r²SCAN gives NaH2PO3Te (Cm) an effective mass of electrons of 0.66 m_0. GGA-PBE predicts that Cs2MnSnTe4 (Fddd) (uniaxial [010] strain of +3.6%) has an effective mass of electrons of 0.35 m_0. PET-MAD-S 1.6 (machine-learned potential) gives Sc2Ge2S5 (P-3m1) (remark: doubtful: it includes the strain energy of another functional's geometry) an E_form of -1.27 eV atom⁻¹. r²SCAN predicts that ordered WSi0.5Ge1.5 (Amm2) has a mean density of states in a window of roughly ±0.2 eV centred on E_F of 0.183 states/eV per atom. HSEsol predicts that a 2D form of nickel thiophosphate (remark: not the ground state) has a largest local magnetic moment (spin contribution) of 1.484 μ_B. PBE+SOC gives Pt (Fm-3m) a mean density of states in a window of roughly ±0.2 eV centred on E_F of 1.648 states/eV per atom and an average electron speed at the Fermi level of 3.870 10⁵ m/s. GGA-PBE predicts that Ga2AlSb3 (P3m1) ((0001) in-plane biaxial strain of -1.6%) has a V/N of 29.3 A^3/atom. PET-OMat-S (machine-learned potential) gives BeLa2Sb2Se (P-6m2) an E_form of -0.67 eV atom⁻¹. GGA-PBEsol predicts that TiGeO4 (Pmn21) has a ρ of 5.155 g/cc, a mean nearest-neighbour distance of 1.904 Å, a cell parameter a of 2.910 Å, a unit-cell edge length b of 9.044 Å, a length of lattice vector c of 4.516 Å and an average distance from the Ti site to its 6 nearest neighbors of 1.951 Å. PET-OMAD-S (machine-learned potential) predicts that NaLiSiH6 (F-43m) (uniaxial [111] strain of +0.5%) has a wavenumber of the lowest-lying optical phonon at the Brillouin zone centre (negative if imaginary) of -158.2 1/cm. HSE gives ScZnInO4 (R3m) a computed E_gap of 3.50 eV. r²SCAN predicts that SrMn2BiO6 (I4mm) has a mean density of states in a window of roughly ±0.2 eV centred on E_F of 0.110 states/eV per atom, an electron spin polarization in an energy window around E_F of 100 % and a largest local magnetic moment (spin contribution) of 2.946 μ_B. optB88-vdW gives Ir2PtNiAl4 (Pm) (remark: doubtful: it includes the strain energy of another functional's geometry) an E_form of -0.78 eV atom⁻¹. PET-OMat-S+D3(BJ) (machine-learned potential) gives trigonal elemental selenium (P3121) a V/N of 25.3 A^3/atom. When it is measured, the volume is 27.26 Å³/atom (diffraction). PET-OMat-S (machine-learned potential) predicts that CaMgCo2Al8 (Cmmm) ((001) in-plane biaxial strain of +2%) has a strain energy E_s of 3.232 meV atom⁻¹ and an average in-plane stress (tensile positive) of 1.310 GPa. GGA-PBEsol predicts that LuPt4P2 (P42/mnm) has an E_form of -0.79 eV atom⁻¹. PBE+U predicts that NaGdVO4 (Pbcm) has a largest local magnetic moment (spin contribution) of 6.840 μ_B. GGA-PBEsol predicts that ordered Zr0.25Hf0.75Si (Pmm2) has a mean density of states in a window of roughly ±0.2 eV centred on E_F of 0.458 states/eV per atom. GGA-PBE predicts that Y2Ni12P7 (P-6) has a V/N of 12.4 A^3/atom. PBE+D3 predicts that SbTe3 (R3m) (under 2 GPa) has a mean density of states in a window of roughly ±0.2 eV centred on E_F of 0.619 states/eV per atom and an average electron speed at the Fermi level of 7.792 10⁵ m/s. GGA-PBEsol predicts that Sc2Y2AlN5 (R3m) has a ρ of 5.115 g/cc, a mean nearest-neighbour distance of 2.260 Å, a cell parameter a of 3.231 Å, a length of lattice vector c of 39.28 Å and an average distance from the Y site to its 6 nearest neighbors of 2.357 Å. HSE predicts that Sn3S2Se4 (P3m1) has a computed smallest valence-to-conduction band gap at the same k-point of 1.555 eV. GGA-PBEsol gives Sr2TaTiO6 (Fm-3m) an E_form of -3.18 eV atom⁻¹. BLYP predicts that In2GaP2As (P3m1) has an elastic tensor component C44 of 27.07 GPa, a Hill-averaged Poisson ratio of 0.237, a Vickers hardness (empirical model) of 4.570 GPa, a longitudinal wave velocity of the polycrystalline aggregate of 4.461 km s⁻¹, a transverse sound velocity v_t of the polycrystalline aggregate of 2.620 km s⁻¹ and a θ_D from elastic constants of 286.9 K.